crystal	space group	case	method	atomic volume [A^3/atom]	measured
rhombohedral NbHf₂Se₆	No. 148	-	rVV10	25	-
tetragonal Hf₃Te₂	No. 139	+1.5% uniaxial strain along [100]	r²SCAN+D3(BJ)	25	-
tetragonal ordered Mg₀.₅Cd₀.₂₅Hg₀.₂₅Se	No. 82	-	r²SCAN+rVV10	27	-
Zr3InC	Pm-3m	-	r²SCAN	19	-
SiP	P-3m1	+1% biaxial strain in the (0001) plane	PET-OMat-S+D3(BJ) (machine-learned potential)	19	unstrained SiP (Cmc21): volume 20.64 Å³/atom (293 K, diffraction)
trigonal Sc₂O₂Te	No. 164	-	r²SCAN	16	-
trigonal ordered Ba₀.₅Sr₀.₅PdP	No. 164	-	PET-OMat-S (machine-learned potential)	24	-
tetragonal TlKH₂F₄	No. 97	-	PET-MAD-S 1.6 (machine-learned potential)	14	-
cubic Zr₃Si	No. 223	-	r²SCAN+SOC	20	-
monoclinic NbSe₂Br₂	No. 12	-	rVV10	26	volume 25.58 Å³/atom (293 K, diffraction)
orthorhombic AuPtRhMn	No. 47	-	r²SCAN	15	-
orthorhombic ordered SrMgSi₀.₅Ge₀.₅	No. 26	-	GGA-PBEsol	25	-
tetragonal Al₂CuNi	No. 119	-	HSE	13	-
monoclinic BiYNa₂O₄	No. 10	at 7.5 GPa	HSE	13	-
orthorhombic ordered In₀.₅Al₀.₅P₀.₅Sb₀.₅	No. 25	-	SevenNet-l3i5+D3(BJ) (machine-learned potential)	27	-
K2FCl	R-3m	-	SevenNet-0 (machine-learned potential)	26	-